CaH2 (Fm-3m) / DFT (PBE) / mean atomic volume 13.3 A^3/atom [measured: CaH2 (Pnma): volume = 12.25 Å³/atom (150 K, diffraction)]